{"formula": "Zn₇Al", "sg": "Fm-3m", "xc": "GGA-PBEsol", "near-Fermi-level density of states (DOS, window half-width ≈ 0.4 eV) [states/eV per atom]": 0.306}
{"formula": "Mg₂La₃Ag", "sg": "P4/mmm", "case": "Cu_{Ag}, 1 out of 4", "xc": "WC", "near-Fermi-level density of states (DOS, window half-width ≈ 0.4 eV) [states/eV per atom]": 1.051}
{"formula": "ZrNiAuAl", "sg": "P-3m1", "case": "(10-10) surface, 14.7 Å film", "xc": "GGA-PBEsol", "calculated bandgap [eV]": 0.00}
{"formula": "KPbP", "sg": "P6₃mc", "case": "(11-20) facet, d_slab = 8.3 Å", "xc": "HISS", "ionization energy [eV]": 3.49}
{"formula": "Bi4Te4SO", "sg": "P2/m", "xc": "DFT-LDA", "remark": "doubtful: it includes the strain energy of another functional's geometry", "ΔE_mix vs. R-3m Bi₂Te₂S and R-3m Bi₂Te₂O [meV atom⁻¹]": 21.46}
{"formula": "Pb₄SnS₅", "sg": "R-3m", "xc": "TASK", "calculated bandgap [eV]": 0.96, "experimental value": "Pb0.8Sn0.2S (alloy, Pnma): band gap 1.22 eV (295 K, diffuse reflectance)"}
{"formula": "Nb₁₄WFe", "sg": "P4/mmm", "case": "neutral Fe_{Nb} (site 2 of 5), 32-atom simulation cell", "xc": "GGA-PBEsol", "near-Fermi-level density of states (DOS, window half-width ≈ 0.4 eV) [states/eV per atom]": 1.034}
{"formula": "Mg4AgCu", "sg": "I422", "case": "(100) surface, 13.0 Å film", "xc": "r2SCAN+rVV10", "near-Fermi-level density of states (DOS, window half-width ≈ 0.2 eV) [states/eV per atom]": 0.426}